Computed values

| compound | symmetry | system | functional | remark | average volume per atom [Å³ per atom] | lab value |
|---|---|---|---|---|---|---|
| PdNiAl4 | P4/mmm | - | PBE | - | 16.5 | - |
| LaScAl2O6 | Imm2 | pressurized to 1.5 GPa | PBEsol | - | 10.1 | - |
| InAuPdSn | P3m1 | - | PBE | - | 21.9 | - |
| Y3Cu2 | P6_3/m | (11-20)-plane biaxial strain: +1% | PET-OMat-S (machine-learned potential) | - | 24.1 | - |
| PdPtTe2 | P-3m1 | - | SevenNet-0 (machine-learned potential) | - | 22.4 | - |
| MnSe | P6_3/mmc | - | r²SCAN | not the ground state; doubtful: it relaxed to a cell whose proportions differ from the given one's by over 8% | 20.7 | MnSe (P63mc): volume 24.70 Å³/atom (diffraction) |
| Zr2Si3C5 | R3m | - | PBE | - | 12.8 | - |
| ordered Ge0.5Si0.5O2 | Ima2 | pressurized to 1.5 GPa | rigid-ion Morse (force field) | - | 16.6 | - |
| Mg3ZnO4 | Cmmm | +1% uniaxial strain along [100] | rigid-ion Morse (force field) | - | 9.5 | - |
| Cr4AlSnC2 | P-6m2 | - | PET-OMat-S (machine-learned potential) | - | 12.0 | - |
| CdMg3S2Se2 | Cmm2 | - | r2SCAN+D3(BJ) | - | 24.6 | - |
| zinc-blende SiGe | F-43m | +0.75% biaxial strain in the (001) plane | PET-MAD-S 1.6 (machine-learned potential) | - | 21.6 | - |
| ordered Cs0.5Na0.5F | P4/mmm | - | PBEsol | - | 21.7 | - |
| ordered AlP0.5As0.5 | C2 | - | PET-MAD-S 1.6 (machine-learned potential) | - | 21.7 | - |
| CaMn2PAs | I4mm | - | MACE-MPA-0 (machine-learned potential) | doubtful: it relaxed to a cell whose proportions differ from the given one's by over 8% | 16.8 | - |
| LuInScAlO6 | R3 | - | r²SCAN | - | 11.5 | - |
| ScFeS3 | Pm-3m | - | PBEsol | - | 17.2 | - |
| ScTiO3 | Pm-3m | pressurized to 4 GPa | PBEsol | - | 10.8 | - |
| Pb2CaWO6 | Fm-3m | - | PBEsol | - | 14.2 | - |
| Fe2Co3Pt3 | P-4m2 | - | EAM (force field) | - | 12.4 | - |
| NaMoO3 | Pm-3m | - | PW91 | - | 11.8 | - |
| Ca5ZnO6 | P-6m2 | +3% biaxial strain in the (0001) plane | PBE | - | 16.6 | - |
| ordered LiCl0.8Br0.2 | Immm | (010)-plane biaxial strain: +1.2% | PBEsol | - | 17.2 | - |
| MnBi2Te4 | R-3m | -3% uniaxial strain along [11-20] | PBE+D3(BJ) | - | 30.1 | unstrained MnBi2Te4 (R-3m): volume 31.69 Å³/atom (diffraction) |
| Ge2Ga2Te5 | R3m | - | rev-vdW-DF2 | - | 27.3 | - |
| KFeSSe | Cc | +2.4% biaxial strain in the (001) plane | PBE | not the ground state | 27.3 | - |
| Fe2Co3Ni3 | Pmmm | - | MEAM (force field) | - | 11.2 | - |
| TaCr4C5 | R-3m | ferromagnetic (11-20) sheets with alternating magnetization | PBEsol | - | 8.8 | - |
| SrRuO3 | I4/mcm | - | MACE-MPA-0 (machine-learned potential) | - | 12.5 | SrRuO3 (Pnma): volume 12.08 Å³/atom (diffraction) |
| W2Mo | Fmmm | - | PET-MAD-S 1.6 (machine-learned potential) | - | 15.9 | - |
| HfSnO4 | P2_1/c | - | PW91 | - | 12.9 | - |
| IrRh2Al | P4/mmm | - | PBEsol | - | 13.6 | - |